Calculated properties

O6SY2 (C2/c); hybrid DFT (HSE06); calculated least direct gap: 7.05 eV
As4LiPa7S12 (P1); r2SCAN, on the structure from r2SCAN; electronic permittivity in r2SCAN: 13.31
ILa (P63/mmc); PBEsol, at 300 K with vibrations; volume at 300 K with vibrations by PBEsol: 31.73 Å³ per atom [expt.: volume 32.46 Å³/atom (diffraction)]
BInO4Zn (C2/m); hybrid DFT (HSE06); calculated band gap: 3.62 eV
Mg2TcRuB2 (F222); DFT (r2SCAN); volume: 13.3 Å³/atom
As2Se3 (P-3m1); r2SCAN+rVV10; volume: 23.4 Å³/atom [expt.: As2Se3 (P21/c): volume 25.93 Å³/atom (diffraction)]
YRhSi3 (I4mm); linear response in r2SCAN; electron-phonon coupling λ in r2SCAN: 0.49
Ba2BiO6Y (R-3); DFT (PBEsol); magnetic moment: 0.00 μB/atom
Hg2SiSe4 (I-4); r2SCAN+rVV10; density: 6.85 g/cm³; energy above competing phases: -9 meV/atom; cohesive energy: 2.81 eV/atom
Lu2Al (P63/mmc); r2SCAN+rVV10; volume: 23.7 Å³/atom
CdCu2GeS4 (P-42c); DFT (r2SCAN); formation energy: -0.51 eV/atom
GeO2 (P41212); r2SCAN+rVV10; formation energy: -1.78 eV/atom [expt.: GeO2 (phase not stated): formation enthalpy -538 kJ/mol (298 K)]
Cl3Mn (R-3c); r2SCAN+rVV10; magnetic moment: 1.00 μB/atom
Li6CaPb2O6 (R-3); hybrid DFT (HSE06); calculated least direct gap: 3.41 eV
AlHO2 (R3m); DFT (r2SCAN); depth of the polar well: 11.6 meV per atom; barrier to reversing the polarisation: 11.6 meV per atom
Se2Te (C2), gap: own, wavelength: 589, thickness: 500; r2SCAN with independent particles and r2SCAN+D4's gap; electronic permittivity by independent particles: 15.48
CrB-type SiSr (Cmcm); rev-vdW-DF2; formation energy: -0.52 eV/atom [expt.: formation enthalpy -103.4 kJ/mol (powder, 298 K, Knudsen effusion mass spectrometry and weight loss)]
ScGa (Cmcm); DFT (r2SCAN); volume: 19.9 Å³/atom [expt.: volume 19.98 Å³/atom (diffraction)]
ErTaO4 (P2/c); DFT (r2SCAN) (remark: 4f moments left out); magnetic moment: 0.00 μB/atom
MgWN2 (P63/mmc); hybrid DFT (HSE06); calculated band gap: 1.59 eV
BaGe2O7Zn2 (Cmcm); DFT (r2SCAN); magnetic moment: 0.00 μB/atom
AsCaIZn (P-3m1); rev-vdW-DF2; density: 4.68 g/cm³; energy above competing phases: 14 meV/atom
GaRbSb2 (P21/m); hybrid DFT (HSE06); calculated band gap: 0.54 eV
AsAuSn (Cc); r2SCAN with spin-orbit coupling; spin splitting at the conduction edge in r2SCAN: 76 meV; share of the valence edge's spins on one axis in r2SCAN: 72 %; spin splitting at the valence edge in r2SCAN: 141 meV; Rashba coefficient of the valence edge in r2SCAN: 1.79 eV Å; valley splitting of the valence edge in r2SCAN: 0.000 meV